Computed values

r2SCAN+D3(BJ) predicts that Sc_Ti in SnTiZrS6 (P3m1) (site fraction 1/4) has a maximum atom-resolved spin moment of 0.106 μB.

r²SCAN gives Cu2USr2S5 (C2/m) a maximum atom-resolved spin moment of 2.081 μB.

PBEsol+SOC gives CrLi2O2F (P-3m1) (remark: not the ground state) a maximum atom-resolved spin moment of 2.802 μB and a magnitude of the largest atomic orbital magnetic moment of 0.030 μB.

PBEsol predicts that CoIrTi4 (P4/mmm) (remark: doubtful: the run may have ended in a false, metastable or unconverged electronic or spin state) has a maximum atom-resolved spin moment of 0.000 μB.

PBEsol gives GeCu2O4 (Fddd) a maximum atom-resolved spin moment of 0.553 μB. In experiments on GeCu2O4 (I41/amd), the ordered moment is 0.89 μB (for Cu, roughly, at 2 K, by neutron diffraction, on a powder).

WC gives a sheet of HfTi2Te6 (remark: doubtful) a maximum atom-resolved spin moment of 0.034 μB.

MS1 predicts that Zn substituting for Ag in SrAgVO4 (P21/m) (1 in 4) has a maximum atom-resolved spin moment of 0.246 μB.

sX-LDA gives P_S (next to 1 Pd and 2 Sn) in SnPdS4 (C2/m) (site fraction 1/36) a maximum atom-resolved spin moment of 0.211 μB.

vdW-DF predicts that the (100) CuAgCo2 surface (I4/mmm) (5.3 Å thick) has a maximum atom-resolved spin moment of 1.853 μB.

PBEsol predicts that Bi_Sb in Mn2La3Sb3O14 (R-3m) (site fraction 1/6) (remark: doubtful: this method may have relaxed the cell to another structure than the given one) has a maximum atom-resolved spin moment of 4.043 μB.

PBEsol+SOC predicts that the (110) half-Heusler BiPdGd surface (4.7 Å thick) has a maximum atom-resolved spin moment of 6.717 μB and a magnitude of the largest atomic orbital magnetic moment of 0.161 μB.

r2SCAN+D3(BJ) predicts that Cu2CaSrF8 (I-4) has a maximum atom-resolved spin moment of 0.783 μB.

LDA gives CrCsTe2 (R3m) a maximum atom-resolved spin moment of 3.417 μB.

rev-vdW-DF2 predicts that RhSeSO8 (Cm) has a maximum atom-resolved spin moment of 0.515 μB and an E_mix (ref. RhS2O8 and RhSe2O8, both C2/m) of 1.985 meV per atom.

r²SCAN predicts that BaNiSe2O8 (R-3) has a maximum atom-resolved spin moment of 1.714 μB.

HSE06 predicts that Ni2MgO4 (Cmcm) has a maximum atom-resolved spin moment of 0.980 μB.

DD-RSH-CAM predicts that neutral V_Mg (next to 3 S and 1 Se) in Cd2Mg2S3Se (R3m) (supercell size: 32 atoms) has a maximum atom-resolved spin moment of 0.445 μB.

PBEsol predicts that Mn2InScO6 (R3) has a maximum atom-resolved spin moment of 3.713 μB.

HSE06 predicts that Re substituting for Sn in Ruddlesden-Popper Ba2SnO4 (1 in 5) (remark: doubtful: differences from other cells or methods may come from unequal k-meshes, smearings or other settings) has a maximum atom-resolved spin moment of 1.732 μB.

LDA+U gives the (110) surface of LiMnF4 (P21/c) (8.5 Å film) a maximum atom-resolved spin moment of 3.719 μB.

r²SCAN predicts that Mn2GeI6 (P-31m) (remark: not the ground state) has a maximum atom-resolved spin moment of 4.630 μB.

rVV10 predicts that GaCrSe3 (Cc) has a maximum atom-resolved spin moment of 2.933 μB.

r²SCAN predicts that CoO (P63mc) (remark: not the ground state) has a maximum atom-resolved spin moment of 2.565 μB. When CoO (NaCl type, Fm-3m) is measured, the ordered moment is 3.8 μB (for Co, extrapolated to 0 K).

HSE06 gives the (001) CeTeCl surface (P4/nmm) (8.1 Å thick) a maximum atom-resolved spin moment of 0.992 μB.